Calculations on Al6NP4As (P3m1) with BEEF-vdW yield an elastic constant C13 of 44.83 GPa, an elastic constant C33 of 186.3 GPa, an elastic constant C44 of 39.52 GPa, a Poisson's ratio (Hill average) of 0.337, a Vickers hardness (empirical estimate) of 4.742 GPa and a longitudinal speed of sound in a polycrystal of 6.929 km/s.

With PBEsol, we obtain for CaSn2Te3 (P-3m1, trigonal) an elastic constant C13 of 34.75 GPa, an elastic constant C33 of 67.55 GPa, an elastic constant C44 of 41.81 GPa, a Poisson's ratio (Hill average) of 0.254, a longitudinal speed of sound in a polycrystal of 3.708 km/s and a transverse speed of sound in a polycrystal of 2.130 km/s.

Calculations on Mg2Sc2Mn (I4/mmm) with PBEsol yield an elastic constant C13 of 43.67 GPa, an elastic constant C33 of 65.21 GPa, an elastic constant C44 of 48.49 GPa, a largest spin moment on one atom of 1.140 μB, a Poisson's ratio (Hill average) of 0.277 and a longitudinal speed of sound in a polycrystal of 5.570 km/s.

Calculations on Pd2AsTe (P-6m2) with PBEsol yield an elastic constant C13 of 102.0 GPa, an elastic constant C33 of 180.8 GPa, an elastic constant C44 of 23.11 GPa, a Poisson's ratio (Hill average) of 0.417, a longitudinal speed of sound in a polycrystal of 4.178 km/s and a transverse speed of sound in a polycrystal of 1.579 km/s.

With PBEsol, we obtain for Al4NPAs2 (P-4m2, tetragonal) an elastic constant C13 of 70.71 GPa, an elastic constant C33 of 113.2 GPa, an elastic constant C44 of 56.84 GPa, a Poisson's ratio (Hill average) of 0.283, a Vickers hardness (empirical estimate) of 7.119 GPa and a longitudinal speed of sound in a polycrystal of 6.738 km/s.

With rVV10, we obtain for Rb2HCl (P4/mmm, tetragonal) an elastic constant C13 of 4.64 GPa, an elastic constant C33 of 41.97 GPa, an elastic constant C44 of 5.19 GPa, a Poisson's ratio (Hill average) of 0.277, a longitudinal speed of sound in a polycrystal of 3.293 km/s and a transverse speed of sound in a polycrystal of 1.830 km/s.

Calculations on D022 zirconium trialuminide with optB88-vdW yield an elastic constant C13 of 39.83 GPa, an elastic constant C33 of 182.4 GPa, an elastic constant C44 of 79.39 GPa, a Poisson's ratio (Hill average) of 0.181, a longitudinal speed of sound in a polycrystal of 7.051 km/s and a transverse speed of sound in a polycrystal of 4.402 km/s.

Calculations on MgScAlTe4 (I-4, tetragonal) with PBEsol yield an elastic constant C13 of 19.16 GPa, an elastic constant C33 of 28.26 GPa, an elastic constant C44 of 12.18 GPa, a Poisson's ratio (Hill average) of 0.325, a longitudinal speed of sound in a polycrystal of 2.934 km/s and a transverse speed of sound in a polycrystal of 1.495 km/s.

Calculations on UO2Cl2 (R-3m) with rVV10 yield an elastic constant C13 of 2.56 GPa, an elastic constant C33 of 41.37 GPa, an elastic constant C44 of 7.67 GPa and a Poisson's ratio (Hill average) of 0.292.

With r²SCAN, we obtain for MnIrP (P-62m, hexagonal) an elastic constant C13 of 103.4 GPa, an elastic constant C33 of 194.4 GPa, an elastic constant C44 of 19.05 GPa, a largest spin moment on one atom of 3.715 μB, a Poisson's ratio (Hill average) of 0.381 and a longitudinal speed of sound in a polycrystal of 4.461 km/s.

Calculations on GaBP2 (R3m, rhombohedral) with r²SCAN yield an elastic constant C13 of 48.11 GPa, an elastic constant C33 of 292.9 GPa, an elastic constant C44 of 75.16 GPa, a Poisson's ratio (Hill average) of 0.203, a Vickers hardness (empirical estimate) of 12.73 GPa and a longitudinal speed of sound in a polycrystal of 7.771 km/s.

Calculations on OsIn3 (P42/mnm) with PBEsol yield an elastic constant C13 of 77.86 GPa, an elastic constant C33 of 138.8 GPa, an elastic constant C44 of 72.33 GPa, a Poisson's ratio (Hill average) of 0.265, a longitudinal speed of sound in a polycrystal of 4.317 km/s and a transverse speed of sound in a polycrystal of 2.441 km/s.

With HSE06, we obtain for TiPt2Al (P4/mmm, tetragonal) an elastic constant C13 of 176.1 GPa, an elastic constant C33 of 301.3 GPa, an elastic constant C44 of 114.4 GPa, a Poisson's ratio (Hill average) of 0.317, a longitudinal speed of sound in a polycrystal of 5.005 km/s and a transverse speed of sound in a polycrystal of 2.590 km/s.

Calculations on NbPt2Co (P4/mmm, tetragonal) with HSE06 yield an elastic constant C13 of 204.4 GPa, an elastic constant C33 of 423.8 GPa, an elastic constant C44 of 153.4 GPa, a Poisson's ratio (Hill average) of 0.290, a longitudinal speed of sound in a polycrystal of 5.377 km/s and a transverse speed of sound in a polycrystal of 2.921 km/s.

With r²SCAN, we obtain for bct Sn (I4/mmm) an elastic constant C13 of 49.61 GPa, an elastic constant C33 of 47.44 GPa, an elastic constant C44 of 18.38 GPa, a Poisson's ratio (Hill average) of 0.442, a longitudinal speed of sound in a polycrystal of 2.799 km/s and a transverse speed of sound in a polycrystal of 0.902 km/s. When Sn (I41/amd) is measured, the Poisson's ratio is 0.33 (293 K, annealed) and the transverse speed of sound is 1594 m/s (293 K). When Sn (phase not stated) is measured, the longitudinal speed of sound is 3.32 km/s (plate (bulk) velocity).

Calculations on Ag2HfCl6 (R-3, rhombohedral) with rev-vdW-DF2 yield an elastic constant C13 of 15.32 GPa, an elastic constant C33 of 37.20 GPa, an elastic constant C44 of 7.42 GPa, a Poisson's ratio (Hill average) of 0.356, a longitudinal speed of sound in a polycrystal of 2.673 km/s and a transverse speed of sound in a polycrystal of 1.265 km/s.

With AM05, we obtain for silver indium selenide (P42/m, tetragonal) an elastic constant C13 of 2.46 GPa, an elastic constant C33 of 37.68 GPa, an elastic constant C44 of 1.55 GPa and a Poisson's ratio (Hill average) of 0.265.

With PBEsol, we obtain for SnCdS2 (P-3m1, trigonal) (in the unit cell of SnHgS2) an elastic constant C13 of 6.43 GPa, an elastic constant C33 of 12.30 GPa, an elastic constant C44 of 0.71 GPa and a Poisson's ratio (Hill average) of 0.335.

Calculations on vanadium disilicide (I4/mmm, tetragonal) with HSE06 yield an elastic constant C13 of 96.67 GPa, an elastic constant C33 of 450.5 GPa, an elastic constant C44 of 221.9 GPa and a Poisson's ratio (Hill average) of 0.207. In experiments on VSi2 (P6222), the Poisson's ratio is 0.158 (single crystal, Hill average of measured single-crystal elastic constants).

With LDA, we obtain for 1T-tantalum disulfide (P-3m1, trigonal) an elastic constant C13 of 20.93 GPa, an elastic constant C33 of 84.47 GPa, an elastic constant C44 of 32.58 GPa and a Poisson's ratio (Hill average) of 0.195.

Calculations on KBaAs (P-62m, hexagonal) with r²SCAN yield an elastic constant C13 of 14.99 GPa, an elastic constant C33 of 54.64 GPa, an elastic constant C44 of 15.00 GPa, a Poisson's ratio (Hill average) of 0.278, a longitudinal speed of sound in a polycrystal of 3.421 km/s and a transverse speed of sound in a polycrystal of 1.897 km/s.

Calculations on CdAlAsTe (R3m, rhombohedral) with r²SCAN yield an elastic constant C13 of 33.12 GPa, an elastic constant C33 of 113.6 GPa, an elastic constant C44 of 21.72 GPa, a Poisson's ratio (Hill average) of 0.296, a longitudinal speed of sound in a polycrystal of 4.204 km/s and a transverse speed of sound in a polycrystal of 2.262 km/s.

Calculations on Ta4RuFe3 (P4/mmm, tetragonal) with PBEsol yield an elastic constant C13 of 200.8 GPa, an elastic constant C33 of 342.8 GPa, an elastic constant C44 of 76.93 GPa, a largest spin moment on one atom of 1.278 μB, a Poisson's ratio (Hill average) of 0.363 and a longitudinal speed of sound in a polycrystal of 4.898 km/s.

With r²SCAN, we obtain for PtPdZnGa (P4mm, tetragonal) an elastic constant C13 of 155.8 GPa, an elastic constant C33 of 207.0 GPa, an elastic constant C44 of 62.52 GPa, a Poisson's ratio (Hill average) of 0.366, a longitudinal speed of sound in a polycrystal of 4.413 km/s and a transverse speed of sound in a polycrystal of 2.029 km/s.

With r²SCAN, we obtain for Sc2TiIn (P4/mmm) (on the lattice of Sc2ZrIn) an elastic constant C13 of 52.71 GPa, an elastic constant C33 of 67.55 GPa, an elastic constant C44 of 68.70 GPa, a Poisson's ratio (Hill average) of 0.258, a longitudinal speed of sound in a polycrystal of 4.762 km/s and a transverse speed of sound in a polycrystal of 2.721 km/s.

With PBEsol, we obtain for NaBeAs (P4/nmm) an elastic constant C13 of 22.72 GPa, an elastic constant C33 of 69.75 GPa, an elastic constant C44 of 30.53 GPa, a Poisson's ratio (Hill average) of 0.225, a longitudinal speed of sound in a polycrystal of 5.120 km/s and a transverse speed of sound in a polycrystal of 3.051 km/s.

With r²SCAN, we obtain for CoCu6 (R-3, rhombohedral) an elastic constant C13 of 98.63 GPa, an elastic constant C33 of 286.8 GPa, an elastic constant C44 of 53.36 GPa, a largest spin moment on one atom of 1.889 μB, a Poisson's ratio (Hill average) of 0.329 and a longitudinal speed of sound in a polycrystal of 5.143 km/s.

Calculations on YGaCO (R-3m, rhombohedral) with PBEsol yield an elastic constant C13 of 95.98 GPa, an elastic constant C33 of 252.3 GPa, an elastic constant C44 of 89.62 GPa, a Poisson's ratio (Hill average) of 0.240, a longitudinal speed of sound in a polycrystal of 7.064 km/s and a transverse speed of sound in a polycrystal of 4.132 km/s.

Calculations on CdTaNi2 (P4/mmm, tetragonal) with HSE06 yield an elastic constant C13 of 85.37 GPa, an elastic constant C33 of 203.1 GPa, an elastic constant C44 of 54.65 GPa, a Poisson's ratio (Hill average) of 0.304, a longitudinal speed of sound in a polycrystal of 4.484 km/s and a transverse speed of sound in a polycrystal of 2.380 km/s.

With PBEsol+SOC, we obtain for MgTaRu2 (P4/mmm) an elastic constant C13 of 107.5 GPa, an elastic constant C33 of 250.3 GPa, an elastic constant C44 of 80.83 GPa, a Poisson's ratio (Hill average) of 0.280, a longitudinal speed of sound in a polycrystal of 5.246 km/s and a transverse speed of sound in a polycrystal of 2.899 km/s.

With PBEsol, we obtain for UNiGa (P-62m, hexagonal) an elastic constant C13 of 123.6 GPa, an elastic constant C33 of 242.9 GPa, an elastic constant C44 of 70.99 GPa, a largest spin moment on one atom of 1.478 μB, a Poisson's ratio (Hill average) of 0.337 and a longitudinal speed of sound in a polycrystal of 4.061 km/s.

Calculations on SrNiSO6 (P312, trigonal) with PBEsol yield an elastic constant C13 of 67.83 GPa, an elastic constant C33 of 171.9 GPa, an elastic constant C44 of 50.31 GPa, a Poisson's ratio (Hill average) of 0.288, a longitudinal speed of sound in a polycrystal of 6.903 km/s and a transverse speed of sound in a polycrystal of 3.766 km/s.